Within DFT (r2SCAN), VTaO4 in Cmc21 is found to have a maximum local spin moment of 1.516 Bohr magnetons.

N7Nb4Ta3 in C2/m was studied in DFT (r2SCAN), where its near-Fermi-level density of states (DOS, window half-width ≈ 0.4 eV) equals 0.370 states/eV per atom.

Within DFT (PBE), HgAs2O6 in P-31m (+2.25% biaxial strain in the (0001) plane, other dimensions held) is found to have a strain energy Es of 13.96 meV per atom and an average of the two in-plane principal stresses (tension taken as positive) of 7.956 GPa.

GeO8Si3 in Pmmm (+0.8% biaxial strain in the (001) plane) was studied in GLLB-SC, where its electron effective mass equals 0.46 m₀.

Mg3O8Zn5 in Imm2 (+1.5% biaxial strain in the (010) plane) was studied in DFT (LDA), where its hole conductivity effective mass (directional harmonic mean) equals 0.774 m₀.

Within MACE-MPA-0 (machine-learned potential), GeNi3Si4 in R3 is found to have an elastic tensor component C11 of -84.83 GPa, an elastic tensor component C12 of 369.9 GPa, an elastic tensor component C13 of 121.5 GPa, an elastic tensor component C33 of 168.6 GPa and an elastic tensor component C44 of -247.6 GPa.

CuCrS2 in R-3m (-3% uniaxial strain along [0001], other dimensions held) was studied in DFT (PBEsol), where its hole conductivity effective mass (directional harmonic mean) equals 0.473 m₀, its maximum local spin moment equals 2.790 Bohr magnetons, its strain energy Es equals 16.12 meV per atom and its uniaxial stress (+ tensile, − compressive) equals -9.804 GPa. When unstrained CuCrS2 (R3m) is measured, the ordered moment is 2.37 μB (for Cr, by neutron diffraction).

Ba2Br2O in Ibam (on the lattice of Ba2OI2) was studied in MACE-MPA-0 (machine-learned potential) (remark: without LO-TO splitting), where its highest Γ-point phonon frequency equals 373 cm-1.

Within DFT (PBE), YGaAlN3 in Imm2 is found to have a frequency of the lowest Γ-point optical mode (negative values denote imaginary frequencies) of -220.7 cm-1, a direction-averaged optical dielectric constant of 8.408 and an orientationally averaged refractive index in the long-wavelength limit of 2.900.

A two-dimensional crystal of GaSbTe3 was studied in RPBE, where its work function Φ equals 4.8 eV.

GaIn3Se4 in P3m1 was studied in r²SCAN+D4, where its hole conductivity effective mass (directional harmonic mean) equals 0.212 m₀.

Within DFT (PBEsol), Pb3Si in P3m1 is found to have a V/N of 35 Å³ per atom.